First-principles data

crystal	space group	system	functional	result	expt.
TiNb5Sb2	P-4m2	-	r2SCAN	density of states within about 0.2 eV of the Fermi level 0.918 states/eV per atom	-
CoPt3Ni4	P4/mmm	-	TASK	density of states within about 0.2 eV of the Fermi level 1.107 states/eV per atom; spin polarisation near the Fermi level -70.73 %; largest spin moment on one atom 2.071 μB	-
CaNiC	P4<sub>2</sub>/mmc, #131	lattice parameters set to CaNiN values	SOGGA	density of states within about 0.2 eV of the Fermi level 0.410 states/eV per atom; largest spin moment on one atom 0.000 μB	-
TiIrSi	P-62m, #189	-	PBEsol	density of states within about 0.2 eV of the Fermi level 0.676 states/eV per atom	-
W<sub>2</sub>IrRh	P4/mmm, #123	-	PBEsol	density of states within about 0.2 eV of the Fermi level 0.451 states/eV per atom; mean Fermi velocity 7.246 10⁵ m/s; shear modulus (Hill average) 188.2 GPa; Young's modulus (Hill average) 477.5 GPa; elastic constant C11 697.4 GPa; elastic constant C12 105.6 GPa	-
PdAg<sub>3</sub>	I4/mmm, #139	-	PBEsol	density of states within about 0.2 eV of the Fermi level 0.292 states/eV per atom; mean Fermi velocity 9.839 10⁵ m/s; Drude plasma energy (mean over directions) 7.317 eV; Drude plasma energy (in the basal plane) 7.151 eV; Drude plasma energy (along c) 7.638 eV; resistivity times mean free path, ρλ (mean over directions) 9.917 10⁻¹⁶ Ω m²	-
Ti<sub>2</sub>NiAg	P4/mmm, #123	-	AM05	density of states within about 0.2 eV of the Fermi level 1.250 states/eV per atom; mean Fermi velocity 2.812 10⁵ m/s	-
Hf<sub>2</sub>RhAu<sub>3</sub>	P4mm, #99	+0.5% [110] uniaxial strain	HSE06	density of states within about 0.2 eV of the Fermi level 0.346 states/eV per atom; energy relative to the unstrained cell 0.363 meV/atom; uniaxial stress, positive in tension 1.314 GPa	-
YMgAl<sub>4</sub>	F-43m, #216	-	r2SCAN	density of states within about 0.2 eV of the Fermi level 0.633 states/eV per atom; Drude plasma energy (mean over directions) 4.884 eV; resistivity times mean free path, ρλ (mean over directions) 12.09 10⁻¹⁶ Ω m²	-
KPt2As2	I4/mmm	on the lattice of KCo2As2	LDA	density of states within about 0.2 eV of the Fermi level 0.346 states/eV per atom	-
BaMnGe	P4/nmm, #129	ε<sub>biax</sub> = -2% in the (100) plane	TM	density of states within about 0.2 eV of the Fermi level 0.901 states/eV per atom; spin polarisation near the Fermi level -30.92 %; largest spin moment on one atom 3.622 μB	unstrained BaMnGe (P4/nmm): ordered moment = 3.7 μB (for Mn, by neutron diffraction)
NiAu	P4/nmm	at 8 GPa	PBEsol	density of states within about 0.2 eV of the Fermi level 0.999 states/eV per atom; mean Fermi velocity 2.434 10⁵ m/s; spin polarisation near the Fermi level -58.12 %; largest spin moment on one atom 0.453 μB	-